Computed values

| formula | symmetry | case | theory | remark | result | measured |
|---|---|---|---|---|---|---|
| rhombohedral Nb3ReS8 | R3m | - | LDA | - | C44 21.78 GPa | - |
| orthorhombic AgInBi | Imm2 | - | PBE | doubtful: it includes the strain energy of another functional's geometry | E_form 0.11 eV/atom | - |
| cubic manganese aluminum | Pm-3m | - | r2SCAN | - | net spin moment 1.66 μB/atom | - |
| trigonal Ta2N3 | P-3m1 | - | PBEsol | - | density 13.11 g/cm3; mean nearest-neighbour (NN) spacing 1.851 angstrom; length of lattice vector a 2.995 angstrom; lattice constant c 6.585 angstrom; average distance from the Ta site to its 6 nearest neighbors 2.162 angstrom | - |
| CuPt-ordered In0.5Ga0.5As | R3m | biaxial ε_∥ = +3%, (0001) plane | PBE | without LO-TO splitting | highest phonon wavenumber at q = 0 (without LO–TO splitting) 237 cm⁻¹ | - |
| rhombohedral TiMoN2 | R-3m | - | r2SCAN | - | mean atomic volume 9.7 Å3/atom | - |
| WGeSi | Cmcm | -1.6% uniaxial strain along [100] | PBE | - | DOS near E_F (about ±0.2 eV) 0.150 states/eV per atom | - |
| monoclinic ordered Hf0.5Zr0.5O2 | Pc | external pressure of 1.5 GPa | HSEsol | - | theoretical band gap 5.30 eV | - |
| rhombohedral ordered In0.875Ga0.125As0.125Sb0.875 | R3m | +2.4% uniaxial deformation along [0001], cell otherwise fixed | PBE | - | mean nearest-neighbour (NN) spacing 2.825 angstrom; shortest Ga–neighbor distance in the first coordination shell 2.745 angstrom; longest center-to-vertex distance in the Ga coordination polyhedron 2.795 angstrom | - |
| W3MoS8 | P-6m2 | -4.5% biaxial strain in the (0001) plane | LDA | - | theoretical smallest direct gap 1.840 eV | Mo0.25W0.75S2 (alloy, P63/mmc): band gap 2.27 eV (1 layer, 300 K, scanning tunnelling spectroscopy) |
| BiRuO3 | R3c | - | WC | - | DOS near E_F (about ±0.2 eV) 0.638 states/eV per atom | - |
| trigonal ordered In0.25Ga0.75Te0.5Se0.5 | P3m1 | biaxial ε_∥ = -1.6%, (0001) plane | PBE+D3(BJ) | without LO-TO splitting | highest phonon wavenumber at q = 0 (without LO–TO splitting) 294 cm⁻¹ | - |
| monoclinic ordered In0.2Ga0.4Al0.4As | Cm | uniaxial [010] strain of -1% | PET-OMAD-S (machine-learned potential) | - | strain energy 0.724 meV atom⁻¹; tension-positive uniaxial stress -0.938 GPa | - |
| trigonal CaGaSnH | P3m1 | - | PBE+D3 | without LO-TO splitting | highest phonon wavenumber at q = 0 (without LO–TO splitting) 1269 cm⁻¹ | - |
| orthorhombic Fe2PtPd3Ni6 | Pmm2 | - | MACE-MPA-0 (machine-learned potential) | without LO-TO splitting | highest phonon wavenumber at q = 0 (without LO–TO splitting) 243 cm⁻¹ | - |
| tetragonal K2GeBr6 | P4/mnc | - | r2SCAN | - | mean atomic volume 31.2 Å3/atom | - |